With PET-MAD-S 1.6 (machine-learned potential), we obtain for an isolated sheet of TaMoSe$_{4}$ (+3% in-plane uniaxial strain perpendicular to the shortest lattice vector) a lowest zone-centre optic mode frequency (negative when imaginary) of 91.62 cm-1.
With DFT-r2SCAN, we obtain for Y$_{2}$Ni$_{8}$GaAl in Cmmm, No. 65 a mean density of states in a window of roughly ±0.4 eV centred on E$_{F}$ of 0.616 states/eV per atom.
With LDA (VWN), we obtain for SnHgSeTe in Pmm2, No. 25 (+3% axial strain in the [010] direction) a theoretical E$_{g}$ of 0.00 eV.
Calculations on ZnGa$_{2}$Te$_{4}$ in Ama2, No. 40 with PBE+D3 yield a relative energy vs. I$\bar{4}$ ordering of 19.20 meV per atom.
With DFT-PBE, we obtain for AlB$_{2}$As$_{3}$ in R32, No. 155 a volume of 20.7 A^3/atom.
With PET-MAD-S 1.6+D3(BJ) (machine-learned potential), we obtain for ordered Hf$_{0.5}$Zr$_{0.5}$F$_{4}$ in P2, No. 3 a volume of 12.0 A^3/atom.
Calculations on GeSi$_{2}$O$_{6}$ in C222, No. 21 ((001) biaxial strain, ε = +2.4%) with DFT-PBEsol yield an energy relative to the unstrained structure of 5.927 meV per atom and a mean biaxial stress (tension positive) of 2.764 GPa.
With DFT-PBEsol, we obtain for SrCo$_{2}$As$_{2}$ in I4/mmm, No. 139 a volume of 17.6 A^3/atom.
Calculations on CrMn2Ni3P3 in Amm2 with DFT-PBEsol yield a net magnetic moment μ of 0.73 μ_B/atom.
With SevenNet-l3i5 (machine-learned potential), we obtain for an isolated sheet of CeTe$_{3}$ (+2% in-plane biaxial strain) an energy relative to the unstrained structure of 9.302 meV per atom and an average in-plane stress σ$_{2D}$ (+ tensile, − compressive) of 2.899 N/m.
With revPBE, we obtain for a sheet of Ga2TeSe (remark: doubtful) an ionization energy of 5.56 eV.
Calculations on Ru$_{3}$Co$_{2}$Ni in P$\bar{3}$m1, No. 164 with DFT-r2SCAN yield a mean density of states in a window of roughly ±0.2 eV centred on E$_{F}$ of 1.079 states/eV per atom, a spin polarisation of the electronic states near the Fermi level of 26.09 % and a maximum local spin moment of 1.897 μB.
Calculations on KNbCl$_{6}$ in F$\bar{4}$3m, No. 216 ((001) biaxial strain, ε = +2.4%) with GW (G₀W₀@PBE) yield a theoretical E$_{g}$ of 4.17 eV.
Calculations on Ge$_{2}$SnZrO$_{6}$ in Fm$\bar{3}$m, No. 225 with HSE06@PBE yield a theoretical smallest valence-to-conduction band gap at the same k-point of 3.037 eV.
Calculations on CdSnGe2O7 in C2 with GW (G₀W₀@PBEsol) yield a theoretical E$_{g}$ of 3.73 eV.
With EAM (force field), we obtain for ordered TaW$_{0.5}$Mo$_{1.5}$ in Amm2, No. 38 (+4.5% shear deformation between [001] and [100]) an energy relative to the unstrained structure of 11.35 meV per atom and a shear stress of 4.962 GPa.
Calculations on AuCu$_{6}$ in R$\bar{3}$m, No. 166 (-1.5% axial strain in the [0001] direction) with EAM (force field) yield a volume of 12.8 A^3/atom.
With DFT-PBEsol, we obtain for Ta2Nb2VMoN6 in P-6 (+1% uniaxial strain along [0001]) a volume of 10.8 A^3/atom.
With GFN1-xTB (tight binding), we obtain for TiO$_{2}$ in P3$_{2}$21, No. 154 a relative energy vs. the P6422 polymorph of 0.02 meV per atom.
With MACE-MPA-0 (machine-learned potential), we obtain for SnSi$_{2}$O$_{6}$ in C222, No. 21 a volume of 16.5 A^3/atom.
Calculations on Zn4S2SeTe in P3m1 (P3m1 order with 20% unlike pairs) with Stillinger-Weber (force field) yield a volume of 22.9 A^3/atom.
With DFT-PBEsol, we obtain for Li4PbN2 in I41/amd a ρ$_{calc}$ of 4.574 g/cm³, an average nearest-neighbor distance of 2.054 Å, a unit-cell edge length a of 3.784 Å, a lattice constant c of 26.67 Å and a ⟨d$_{NN}$⟩ (Pb site, 6-fold coordination) of 2.688 Å.
With GFN1-xTB (tight binding), we obtain for AlB7N8 in Imm2 (at 4 GPa) a theoretical smallest valence-to-conduction band gap at the same k-point of 0.952 eV.
Calculations on ordered Sn$_{0.25}$Ge$_{0.75}$Te in R$\bar{3}$m, No. 166 ((10$\bar{1}$0) biaxial strain, ε = +0.8%) with PET-OMat-S (machine-learned potential) yield a volume of 28.7 A^3/atom.
With DFT (LDA), we obtain for Pb in Fm$\bar{3}$m, No. 225 a mean density of states in a window of roughly ±0.2 eV centred on E$_{F}$ of 0.464 states/eV per atom and a Fermi-surface average of v$_{F}$ of 15.23 10⁵ m/s.
With MACE-MPA-0 (machine-learned potential), we obtain for InGaS3 in R-3 a lowest zone-centre optic mode frequency (negative when imaginary) of 60.42 cm-1.
Calculations on NbWMoSi6 in Imm2 (at 2 GPa) with DFT-r2SCAN yield a volume of 13.7 A^3/atom.
With PET-MAD-S 1.6 (machine-learned potential), we obtain for ZnSb in P6/mmm, No. 191 a volume of 23.5 A^3/atom. In experiments on ZnSb (Pbca), the volume is 24.41 Å³/atom (diffraction).
Calculations on zinc-blende CdTe with PW91 yield a volume of 35.7 A^3/atom. Experiment gives it a volume of 34.01 Å³/atom (diffraction).
With DFT-PBE, we obtain for delta-MoN in P63mc (+3.6% uniaxial strain along [0001]) a mean density of states in a window of roughly ±0.4 eV centred on E$_{F}$ of 0.446 states/eV per atom.
Calculations on GeCSi6 in Cm (-3.6% biaxial strain in the (100) plane) with DFT-r2SCAN yield a d$_{max}$ from Si to its first coordination shell of 2.391 Å and a strain along the (100) plane normal of 1.938 %.
Calculations on BaSnN2C2S2Cl2 in Pm (-1.6% biaxial strain in the (001) plane) with HSE06@PBE (remark: doubtful: the step to a band edge, which was taken from another method's bands, may not hold here) yield a theoretical smallest valence-to-conduction band gap at the same k-point of 3.666 eV.